Task: estimate the LDA result for CaLaSe2 (P4/mmm).
Answer: density of states within about 0.2 eV of the Fermi level 0.329 states/eV per atom and mean Fermi velocity 7.108 10⁵ m/s

Task: estimate the r2SCAN result for BaPt<sub>2</sub>As (I-42d) (remark: doubtful).
Answer: density of states within about 0.2 eV of the Fermi level 0.276 states/eV per atom

Task: estimate the r2SCAN result for hcp titanium.
Answer: density of states within about 0.2 eV of the Fermi level 0.934 states/eV per atom, mean Fermi velocity 3.111 10⁵ m/s, Drude plasma energy (mean over directions) 3.917 eV, Drude plasma energy (in the basal plane) 3.852 eV, Drude plasma energy (along c) 4.045 eV and resistivity times mean free path, ρλ (mean over directions) 12.01 10⁻¹⁶ Ω m²
When Ti (P63/mmc) is measured, the plasma energy is 2.52 eV (Drude fit by eye to infrared optical constants).

Task: estimate the LDA result for AuInSb (R-3m).
Answer: density of states within about 0.2 eV of the Fermi level 0.405 states/eV per atom

Q: What does SCAN give for aluminum diboride (AlB<sub>2</sub>) (P6/mmm) (uniaxial strain ∥ [11-20]: +2.4%, transverse dimensions constant)?
A: The density of states within about 0.2 eV of the Fermi level is 0.124 states/eV per atom, the energy relative to the unstrained cell is 7.774 meV/atom and the uniaxial stress, positive in tension is 13.01 GPa.

Q: What does AM05 give for YScCu (I4mm) (on the lattice of YScAg)?
A: The density of states within about 0.2 eV of the Fermi level is 1.425 states/eV per atom, the mean Fermi velocity is 1.705 10⁵ m/s and the largest spin moment on one atom is 0.000 μB.

Q: What does r2SCAN give for ZrCu<sub>2</sub>Sn (P6<sub>3</sub>/mmc)?
A: The density of states within about 0.2 eV of the Fermi level is 0.203 states/eV per atom.

Task: estimate the r2SCAN result for FeAuBi<sub>3</sub> (P2<sub>1</sub>/m) (remark: doubtful).
Answer: density of states within about 0.2 eV of the Fermi level 0.459 states/eV per atom

Task: estimate the r2SCAN result for HfRu4Zn2Ge (P4/mmm).
Answer: density of states within about 0.2 eV of the Fermi level 0.904 states/eV per atom

Q: What does LDA give for SrAuIn<sub>2</sub>Ge (I4mm)?
A: The density of states within about 0.2 eV of the Fermi level is 0.263 states/eV per atom.

Q: What does PBEsol give for NbNi<sub>2</sub>Ga (P4/mmm)?
A: The density of states within about 0.2 eV of the Fermi level is 0.675 states/eV per atom, the mean Fermi velocity is 4.593 10⁵ m/s, the shear modulus (Hill average) is 75.02 GPa, the Young's modulus (Hill average) is 199.8 GPa, the elastic constant C11 is 258.1 GPa and the elastic constant C12 is 160.3 GPa.

Task: estimate the MS-PBEl result for Ta<sub>2</sub>Si<sub>3</sub>C<sub>4</sub>Ge (I-4m2) ((110) biaxial strain, ε = -3%).
Answer: density of states within about 0.2 eV of the Fermi level 0.525 states/eV per atom and mean in-plane stress, positive in tension -7.289 GPa

Q: What does optB86b-vdW give for ε-tantalum nitride (P-62m)?
A: The density of states within about 0.2 eV of the Fermi level is 0.098 states/eV per atom.

Task: estimate the LDA result for Nb<sub>2</sub>W<sub>5</sub> (R-3m) ((0001) biaxial strain, ε = +0.5%).
Answer: density of states within about 0.2 eV of the Fermi level 0.402 states/eV per atom

Q: What does HSE06 give for Ga2AlAsSb2 (I-4m2) (-2% uniaxial strain along [110])?
A: The density of states within about 0.2 eV of the Fermi level is 0.342 states/eV per atom.

Q: What does HISS give for ZrTa<sub>2</sub>C (Cmmm) ((001) biaxial strain, ε = +2%)?
A: The density of states within about 0.2 eV of the Fermi level is 0.484 states/eV per atom, the mean Fermi velocity is 4.545 10⁵ m/s, the energy relative to the unstrained cell is 19.39 meV/atom and the mean in-plane stress, positive in tension is 9.040 GPa.

Q: What does WC give for Cu<sub>6</sub>InSn (Fm-3m)?
A: The density of states within about 0.2 eV of the Fermi level is 0.287 states/eV per atom.

Q: What does PBEsol give for zirconium monogermanide (ZrGe) (Cmcm)?
A: The density of states within about 0.2 eV of the Fermi level is 0.328 states/eV per atom.

Q: What does LDA give for phosphorus (P) (P2/m) (-0.5% uniaxial strain parallel to [010])?
A: The density of states within about 0.2 eV of the Fermi level is 0.042 states/eV per atom.

Task: estimate the BEEF-vdW result for LaMoNAs (P4/nmm) (in the unit cell of LaRuNAs).
Answer: density of states within about 0.2 eV of the Fermi level 0.623 states/eV per atom

Q: What does vdW-DF-cx give for Nb2WMo2 (I4/mmm)?
A: The density of states within about 0.2 eV of the Fermi level is 0.536 states/eV per atom.

Q: What does vdW-DF2 give for CaPd<sub>2</sub>Zn<sub>2</sub> (I4/mmm)?
A: The density of states within about 0.2 eV of the Fermi level is 0.352 states/eV per atom.

Task: estimate the AM05 result for RhAuSn2 (P-3m1).
Answer: density of states within about 0.2 eV of the Fermi level 0.448 states/eV per atom

Q: What does PBEsol give for Ti<sub>2</sub>Ir (I4/mcm) (in the unit cell of Zr<sub>2</sub>Ir)?
A: The density of states within about 0.2 eV of the Fermi level is 1.316 states/eV per atom.

Q: What does PBEsol give for Y<sub>2</sub>SiTe (I4<sub>1</sub>/amd) (in the unit cell of Y<sub>2</sub>SiSe)?
A: The density of states within about 0.2 eV of the Fermi level is 0.214 states/eV per atom.

Q: What does LDA give for VCr3B2 (Fmm2) (+0.8% uniaxial strain along [001])?
A: The density of states within about 0.2 eV of the Fermi level is 0.823 states/eV per atom, the energy relative to the unstrained cell is 0.845 meV/atom and the uniaxial stress, positive in tension is 3.642 GPa.

Task: estimate the PBEsol result for Cd<sub>2</sub>SnSiAs<sub>4</sub> (I-42m) (+2.4% uniaxial strain parallel to [100]).
Answer: density of states within about 0.2 eV of the Fermi level 0.106 states/eV per atom, energy relative to the unstrained cell 2.027 meV/atom and uniaxial stress, positive in tension 1.081 GPa

Q: What does MS-PBEl give for Sn<sub>3</sub>Se<sub>4</sub>Te<sub>2</sub> (P3m1)?
A: The density of states within about 0.2 eV of the Fermi level is 0.195 states/eV per atom.

Q: What does HSE06 give for MnNi<sub>5</sub> (Cmmm)?
A: The density of states within about 0.2 eV of the Fermi level is 0.291 states/eV per atom, the spin polarisation near the Fermi level is -24.87 % and the largest spin moment on one atom is 4.001 μB.

Q: What does r2SCAN give for IrGaGe (F-43m) (in the unit cell of CoGaGe)?
A: The density of states within about 0.2 eV of the Fermi level is 0.441 states/eV per atom and the mean Fermi velocity is 8.821 10⁵ m/s.

Q: What does LDA give for NbMoSi<sub>2</sub> (P3m1)?
A: The density of states within about 0.2 eV of the Fermi level is 0.515 states/eV per atom.

Task: estimate the HSE06 result for WPd<sub>3</sub> (I4/mmm) (pressurized to 5 GPa).
Answer: density of states within about 0.2 eV of the Fermi level 0.481 states/eV per atom and mean Fermi velocity 5.393 10⁵ m/s